First-principles data

Crystal	Space group	Functional	Formation enthalpy [eV per atom]	experiment
PdIrAl4	P4/mmm	DFT (PBE)	-0.55	-
RbKLa2S4	C2/m	PET-OMat-S+D3(BJ) (machine-learned potential)	-2.03	-
PrFe2F8	Fmm2	PBE+U	-3.25	-
PtHg4	Im-3m	DFT (PBEsol)	-0.12	formation enthalpy = -82 kJ/mol (quoted)